First-principles data

[MS-B86bl] tetragonal Sc2NiAl4Ge2 (I4/mmm) (remark: doubtful: it includes the strain energy of another functional's geometry): E_form = -0.59 eV per atom
[DFT (LDA)] orthorhombic Al5GaP5As (Pmm2), shear strain of +4.5% between the [001] and [010] directions: effective mass of electrons = 0.32 m_e
[BEEF-vdW] trigonal TiMo3S6Te2 (P3m1): density of states within about 0.4 eV of the Fermi energy = 0.283 states/eV per atom
[DFT-PBEsol] CrMoIr2 (P2/m): density of states within about 0.2 eV of the Fermi energy = 0.795 states/eV per atom
[DFT-r2SCAN] monoclinic ordered ZrVS3.5Se0.5 (Cm): density of states within about 0.4 eV of the Fermi energy = 0.291 states/eV per atom, spin polarization ratio near the Fermi energy = 83.89 %, highest spin moment of any atom = 1.259 Bohr magnetons
[DFT-PBEsol] Pb2H3Br (P-3m1): theoretical band gap = 0.00 eV
[HSE12s] triclinic C5H4N2O3S2 (P-1), at 1.5 GPa: theoretical smallest direct gap = 3.144 eV
[DFT-PBEsol] ZrTiFe2Ir2Ga2 (P-4m2): E_form = -0.61 eV per atom
[DFT-PBEsol] tetragonal Ti3Cu4 (I4/mmm), uniaxially strained by +1.5% along [110], zero transverse strain: magnetic moment = 0.05 μB/atom
[DFT-PBEsol] tetragonal SnHgZn2S4 (I-42m): E_form = -0.43 eV per atom
[DFT-PBEsol] tetragonal Pd7PbP2 (I4/mmm), -2.4% biaxial strain parallel to (001) (remark: doubtful): density of states within about 0.2 eV of the Fermi energy = 0.394 states/eV per atom
[HSE06+BSE] monoclinic CaSeF6 (C2/m): binding energy of the first direct exciton = 1.968 eV, lowest bright exciton energy = 4.038 eV, absorption edge at α = 10 μm⁻¹ = 3.905 eV, reflectance R at λ = 589 nm = 6.304 %, 589 nm refractive index = 1.671
[PBEsol+SOC] hexagonal MnTe (manganese telluride) (P6_3/mmc) (remark: not the ground state): density of states within about 0.2 eV of the Fermi energy = 0.990 states/eV per atom, highest spin moment of any atom = 3.479 Bohr magnetons, magnitude of the largest atomic orbital magnetic moment = 0.041 Bohr magnetons, ⟨vF⟩ = 2.777 10⁵ m/s; vs measured: ordered moment = 4.62 μB (for Mn, at 2 K, by neutron diffraction, on a single crystal)
[AM05+U] cubic perovskite strontium nickelate (remark: doubtful): magnetic moment = 0.00 μB/atom
[MACE-MPA-0 (machine-learned potential)] Cd3Mg3SSe5 (Cm) (remark: without LO-TO splitting): maximum zone-center phonon frequency (no LO-TO splitting) = 291 cm⁻¹
[PET-OMat-S (machine-learned potential)] triclinic ordered Sr0.5Ca0.5Mg2Cu2 (P-1) (remark: without LO-TO splitting): maximum zone-center phonon frequency (no LO-TO splitting) = 240 cm⁻¹
[DFT-PBEsol] cubic ordered LiCd0.5Mg0.5 (F-43m) (remark: without LO-TO splitting): maximum zone-center phonon frequency (no LO-TO splitting) = 337 cm⁻¹
[BEEF-vdW] orthorhombic SrNi2O3 (Cmmm): E_form = -1.47 eV per atom
[PBEsol+SOC] Cu3Au-type Ni3In, shear strain of +3.6% between the [110] and [001] directions: magnetic moment = 0.18 μB/atom
[DFT-PBEsol] SrSbAsO6 (P-31c): mean atomic volume = 13.6 Å^3/atom
[PET-OMat-S (machine-learned potential)] InSnBi (Cm): E_form = 0.06 eV per atom
[DFT-PBEsol] chalcopyrite magnesium silicon phosphide (I-42d), under uniaxial strain of -3% in the [110] direction: theoretical band gap = 1.27 eV; vs measured: unstrained MgSiP2 (chalcopyrite, I-42d): band gap = 2.03 eV
[DFT-HSE06] rhombohedral In7PAs2Sb4 (R3m): theoretical band gap = 0.00 eV
[DFT-PBEsol] tetragonal Sr2GaO3Br (P4/nmm), at 9 GPa: effective mass of electrons = 0.51 m_e
[PET-MAD-S 1.6 (machine-learned potential)] trigonal Ga2AlBP3Sb (P3m1), +1.5% biaxial strain parallel to (0001): strain energy per atom = 4.346 meV per atom, average in-plane stress (tensile positive) = 2.287 GPa
[DFT-PBEsol] TaV5Nb (P-1), at 5 GPa: density of states within about 0.4 eV of the Fermi energy = 1.444 states/eV per atom
[TPSS] hexagonal ScHfN (P-6m2), at 10 GPa: density of states within about 0.2 eV of the Fermi energy = 0.361 states/eV per atom
[PET-OMat-S (machine-learned potential)] Ge6SiC (P3m1), -3.6% biaxial strain in the (0001) plane, other dimensions held: strain energy per atom = 30.14 meV per atom, average in-plane stress (tensile positive) = -7.050 GPa
[DFT-HSE06] BaSrAgAs (F-43m): absorption edge at α = 10 μm⁻¹ = 0.845 eV, reflectance R at λ = 589 nm = 32.73 %, 589 nm refractive index = 1.958, k at 589 nm = 1.701, 193 nm refractive index = 1.374, k at 193 nm = 1.741
[DFT-r2SCAN] double perovskite Ba2CdWO6 (remark: without LO-TO splitting): maximum zone-center phonon frequency (no LO-TO splitting) = 846 cm⁻¹; vs measured: highest zone-centre phonon = 845 cm⁻¹ (powder, Raman)
[LAK] tetragonal FeGe2 (iron digermanide) (I4/mcm), under uniaxial strain of +1.5% in the [001] direction: theoretical band gap = 0.00 eV; vs measured: unstrained FeGe2 (I4/mcm): band gap = 0 eV (metallic, no gap)
[HSE06+D3(BJ)] monoclinic LaGdH2I4 (C2/m): theoretical band gap = 3.54 eV